{"compound": "PbSnS₂", "space_group": "No. 166", "method": "GW (G₀W₀@PBE)", "remark": "doubtful: the step to a band edge, which was taken from another method's bands, may not hold here", "computed band gap E_g [eV]": 0.00, "measured": "PbSnS2 (Pnma): optical gap = 1.05 eV"}
{"compound": "Ga₃Sc₂AlPN₅", "space_group": "No. 143", "system": "+4.5% (112̄0) biaxial strain", "method": "HSE06 hybrid DFT", "computed band gap E_g [eV]": 3.07}
{"compound": "PbFI", "system": "sheet, -1.5% biaxial strain in its plane", "method": "HSE06 hybrid DFT", "computed band gap E_g [eV]": 3.25}
{"compound": "TiSnS₄", "space_group": "No. 74", "system": "[010], [001] shear strain component = +5.4%", "method": "AM05", "computed band gap E_g [eV]": 0.00}
{"compound": "WC", "space_group": "No. 186", "system": "+2% biaxial strain parallel to (0001), zero out-of-plane strain", "method": "AM05", "computed band gap E_g [eV]": 0.00, "measured": "unstrained WC (P-6m2): band gap = 0 eV (a metal, no gap)"}
{"compound": "Hg₂Cd₂O₃Se", "space_group": "No. 123", "system": "in the unit cell of Hg₂Cd₂O₃S", "method": "DFT (PBEsol)", "computed band gap E_g [eV]": 0.00}
{"compound": "tetradymite-type Bi₂Se₂Te", "system": "+1.6% strain applied along the [112̄0] axis", "method": "DFT-LDA", "computed band gap E_g [eV]": 0.40, "measured": "unstrained Bi2Se2Te (alloy, R-3m): band gap = 0.25 eV (ARPES at 10-80 K)"}
{"compound": "HfTeF2", "space_group": "P4/mmm", "system": "+2% biaxial strain in the (001) plane", "method": "WC", "computed band gap E_g [eV]": 0.17}
{"compound": "CuInSTe", "space_group": "No. 24", "system": "[100], [010] shear strain component = +2.4%", "method": "AM05", "computed band gap E_g [eV]": 0.00}
{"compound": "Ge2Si3C5", "space_group": "P3m1", "system": "+3% biaxial strain in the (0001) plane", "method": "DFT (PBE)", "computed band gap E_g [eV]": 1.88}
{"compound": "Y2Bi2AsCl", "space_group": "P3m1", "method": "optB88-vdW", "computed band gap E_g [eV]": 0.00}
{"compound": "tetragonal SrHfO3", "space_group": "I4/mcm", "method": "DFT (PBEsol)", "computed band gap E_g [eV]": 3.97, "measured": "SrHfO3 (cubic perovskite, Pm-3m): band gap = 6.1 eV"}
{"compound": "CdZn₃O₄", "space_group": "No. 8", "system": "P1 ordered phase, 46% dissimilar pairs", "method": "DFT (PBE)", "computed band gap E_g [eV]": 0.39, "measured": "CdZn3O4 (alloy, P63mc): band gap = 2.46 eV (film, near-band-edge luminescence)"}
{"compound": "PbHfO₂S", "space_group": "No. 123", "system": "under 6 GPa pressure", "method": "HSE06@PBE", "computed band gap E_g [eV]": 2.00}
{"compound": "Mg3ZnS2Se2", "space_group": "I4/mmm", "system": "+0.75% uniaxial strain along [100]", "method": "HSE06@PBE", "computed band gap E_g [eV]": 0.98}
{"compound": "rutile TiO2", "space_group": "P42/mnm", "system": "-2% uniaxial strain along [001]", "method": "GW (G₀W₀@PBE)", "computed band gap E_g [eV]": 3.27, "measured": "unstrained TiO2 (rutile, P42/mnm): band gap = 3.0 eV"}
{"compound": "GeS₂", "space_group": "No. 136", "system": "in the unit cell of SnS₂", "method": "r2SCAN meta-GGA", "computed band gap E_g [eV]": 0.00, "measured": "unstrained GeS2 (amorphous): optical gap = 3.07 eV (298 K, Tauc gap)"}
{"compound": "beta-InSe", "space_group": "P63/mmc", "system": "+0.8% biaxial strain in the (0001) plane", "method": "HSE06@PBE", "computed band gap E_g [eV]": 0.82, "measured": "unstrained InSe (P63/mmc): band gap = 1.28 eV"}
{"compound": "ZrNi₂Sb", "space_group": "No. 194", "method": "r2SCAN meta-GGA", "computed band gap E_g [eV]": 0.00}
{"compound": "GeSb₂Se₂Te₂", "space_group": "No. 44", "system": "under 0.5 GPa pressure", "method": "PW91", "computed band gap E_g [eV]": 0.00}
{"compound": "ScHO₂", "space_group": "No. 166", "method": "PBE0", "computed band gap E_g [eV]": 6.53}
{"compound": "BaPd5", "space_group": "P6/mmm", "system": "on the lattice of CaPd5", "method": "DFT (PBEsol)", "computed band gap E_g [eV]": 0.00}
{"compound": "rock-salt LiBr", "space_group": "Fm-3m", "method": "revPBE", "computed band gap E_g [eV]": 5.33, "measured": "band gap = 7.6 eV"}
{"compound": "InGaAl₂O₆", "space_group": "No. 8", "system": "-3% (010) biaxial strain", "method": "PBE+D4", "computed band gap E_g [eV]": 3.17}